Bi2Se [P-3m1] was studied in r2SCAN+rVV10, where its average volume per atom equals 31.0 A^3/atom. Within DFT (r2SCAN), Ti4N3 [Pm-3m] is found to have a ρ_calc of 5.17 g/cc, an energy relative to competing phases of 108 meV/atom, an E_coh of 6.39 eV/atom and a total DOS at the Fermi energy of 0.61 per eV per atom. Sr12Al14O33 [P1] (gap: HSE06) was studied in the Bethe-Salpeter equation (on r2SCAN's bands), where its BSE binding energy of the lowest singlet exciton equals 0.765 eV and its energy difference ΔE between the first non-dark singlet state and the lowest singlet state equals 0.000 meV. B2CS [I-42d] was studied in hybrid DFT (HSE06), where its computed band gap Eg equals 2.21 eV. Ca3Ir4Ge4 [I-43m] was studied in DFT (r2SCAN), where its {100} Wulff area fraction equals 1 %. A (001)-oriented surface of Mn10Pb3Si3 [Cm] was studied in DFT (r2SCAN), where its surface energy γ equals 0.66 J m-2. SrCu2O2 [I41/amd] (pH: 7) was studied in a Pourbaix diagram (r2SCAN, with tabulated energies of ions and oxides), where its energy above the Pourbaix hull at pH = 7 and E = 1.23 V equals 0.60 eV/atom, its dissolved plus gaseous atom fraction on an O- and H-free basis (pH = 7, E = 1.23 V) equals 33 % and its PBR based on oxygen-containing solid products (pH 7, 1.23 V) equals 0.6. A (221)-oriented surface of cubic perovskite SrTaO3 [Pm-3m] was studied in DFT (r2SCAN), where its surface energy γ equals 1.27 J m-2. A (110)-oriented surface of RhHf7O16 [P1] was studied in DFT (r2SCAN) (remark: may be polar), where its surface energy γ equals 1.50 J m-2. Within DFT (r2SCAN), Ba3NiO5 [I4/mcm] is found to have a total magnetic moment per atom of 0.44 μB per atom. Pt5AgSi [P4/mmm] was studied in DFT (r2SCAN), where its computed band gap Eg equals 0.00 eV. Within hybrid DFT (HSE06), CuZn2AlSe4 [I-42m] is found to have a computed band gap Eg of 2.24 eV. Sr2SeBr2 [P-3m1] was studied in hybrid DFT (HSE06), where its computed band gap Eg equals 4.34 eV. orthorhombic silicon diarsenide was studied in r2SCAN+D4, where its energy of exfoliation equals 17.3 meV/Å². Pd4Cu [I4/mmm] was studied in DFT (r2SCAN), where its ρ_calc equals 11.38 g/cc, its energy relative to competing phases equals 4 meV/atom, its E_coh equals 4.10 eV/atom and its total DOS at the Fermi energy equals 1.29 per eV per atom. antiperovskite Sr3SnO [Pm-3m] was studied in r2SCAN+rVV10, where its bulk modulus equals 51 GPa. Within hybrid DFT (HSE06), Sr2CaF6 [Immm] is found to have a computed band gap Eg of 9.14 eV. Within DFT (r2SCAN), Ca2Pt7AlP3 [I-4m2] is found to have an average volume per atom of 16.7 A^3/atom. Within r2SCAN+rVV10, a (110)-oriented surface of ordered CdTe0.75Se0.25 [P-43m] is found to have a surface energy γ of 0.38 J m-2. A neutral missing tellurium atom in Ga2GeTe2 [P3m1] (Te-rich) was studied in r2SCAN+D4, where its E_form equals 2.88 eV. beta-strontium imide was studied in r2SCAN+rVV10, where its average volume per atom equals 13.6 A^3/atom. Within DFT (r2SCAN), Ti15IrSi16 [Cm] is found to have a modulus of rigidity (G) of 92 GPa and an E-modulus of 232 GPa. ScPtCd [Cmcm] was studied in DFT (r2SCAN), where its modulus of rigidity (G) equals 39 GPa and its E-modulus equals 105 GPa. Within r2SCAN+rVV10, Na2AgSb [Cmcm] is found to have a total magnetic moment per atom of 0.00 μB per atom.